HSE06 run on LiFe2Br6 (C2/c) finished: calculated energy band gap = 1.96 eV
r²SCAN run on MgCd3O4 (Pmmm) finished: calculated energy band gap = 0.48 eV
HSE06 run on TaSe2 (Pm) finished: calculated energy band gap = 0.49 eV; vs experiment: TaSe2 (P63/mmc): band gap = 0 eV (a metal, no gap)
HSE06 run on C12H8IN3 (P-1) finished: calculated energy band gap = 3.77 eV
HSE06 run on NbOsTe4 (Pmn21) finished: calculated energy band gap = 0.00 eV
HSE06 run on AgMg2GeSe4 (I-42m) finished: calculated energy band gap = 0.00 eV
r²SCAN run on TaZn5 (Cmmm) finished: calculated energy band gap = 0.00 eV
r²SCAN run on Ag5Al (C2/m) finished: calculated energy band gap = 0.00 eV
HSE06 run on TaPtGa (F-43m) finished: calculated energy band gap = 1.65 eV
HSE06 run on KNa2BaFeTi3Si4O18 (P1) finished: calculated energy band gap = 3.98 eV
r²SCAN run on NiAuGe2 (P-3m1) finished: calculated energy band gap = 0.00 eV
r²SCAN run on La4Rh4Ge3 (C2/c) finished: calculated energy band gap = 0.00 eV
HSE06 run on Cs4PuCl7 (C2/m) finished: calculated energy band gap = 3.49 eV
HSE06 run on BiSbTeO6 (P-31c) finished: calculated energy band gap = 2.30 eV
HSE06 run on C3H8NaO6P (P21/c) finished: calculated energy band gap = 5.99 eV
HSE06 run on Ba2GaN (Pnma) finished: calculated energy band gap = 0.00 eV
HSE06 run on CoAsO2Cl (P21/m) finished: calculated energy band gap = 3.76 eV
r²SCAN run on MgZr4In (Cmmm) finished: calculated energy band gap = 0.00 eV
HSE06 run on Au3In2Sb (Cmcm) finished: calculated energy band gap = 0.00 eV
HSE06 run on SrRuF6 (C2) finished: calculated energy band gap = 2.62 eV
r²SCAN run on HfRuAl (P-62m) finished: calculated energy band gap = 0.00 eV
HSE06 run on Ac2CuRuO6 (I4/m) finished: calculated energy band gap = 1.39 eV
r2SCAN+rVV10 run on Rb2TeI2Br4 (I4/mmm) finished: calculated energy band gap = 1.58 eV
HSE06 run on Y2CuO4 (I4/mmm) finished: calculated energy band gap = 2.57 eV
HSE06 run on AgBiNiF6 (P-31c) finished: calculated energy band gap = 4.52 eV
HSE06 run on CsZn4Sb3O12 (R3) finished: calculated energy band gap = 3.53 eV
HSE06 run on Ba2CaSn2 (C2/m) finished: calculated energy band gap = 0.10 eV
HSE06 run on LuSbI6 (C2) finished: calculated energy band gap = 3.02 eV
r²SCAN run on MnNi6Zn (P4/mmm) finished: calculated energy band gap = 0.00 eV
r2SCAN+rVV10 run on C6H10CuLi2O11 (P-1) finished: calculated energy band gap = 2.02 eV
HSE06 run on Ba3SrTa2O9 (P63/mmc) finished: calculated energy band gap = 5.49 eV
HSE06 run on TaCl4 (C2/m) finished: calculated energy band gap = 2.11 eV